Computed values

DFT (r2SCAN) run on Y2Ir4ZnGa3 (space group P-4m2) finished: unscreened plasma energy of free electrons = 3.77 eV, least unscreened plasma energy over polarisations = 3.03 eV, lowest plasmon = 14.39 eV, sunlight absorbed by an opaque piece = 42 %, daylight through a 10 nm film = 21 %, width of hyperbolic range = 0.00 eV
DFT (r2SCAN) run on Ba3Ag2In4 (space group C2/m) finished: formation energy = -0.49 eV/atom
r2SCAN+SOC run on hcp Kr (space group P6₃/mmc) finished: valence spin splitting = 0.00 meV, valence spin splitting coefficient α = 0.00 eV Å, conduction spin splitting = 0.00 meV, conduction spin splitting coefficient α = 0.00 eV Å
r2SCAN+rVV10 run on C₄H₉NO₂S (space group P-1) finished: volume = 8.4 Å³/atom [measured: volume 8.84 Å³/atom (215 K, diffraction)]
DFT (r2SCAN) run on La₃Ag₁₁ (space group Immm) finished: volume = 22.1 Å³/atom
r2SCAN+rVV10 run on C₃₄H₂₂N₄O₈ (space group P-1) finished: electron effective mass = 17.00 m_e
r2SCAN+rVV10 run on Cs₄AgBr₃ (space group Cmmm) finished: electron density of states mass = 1.2 m_e, effective density of conduction states at 300 K = 3.2e+19 per cm³, distance to the next conduction band = 0.41 eV, hole mass = 3.4 m_e, hole density of states mass = 5.8 m_e, effective density of valence states at 300 K = 3.5e+20 per cm³
DFT (r2SCAN) run on Zr₃Cu₂ (space group I4/mmm) finished: interband ε2 (3 eV) = 16, interband ε2 (5 eV) = 9.4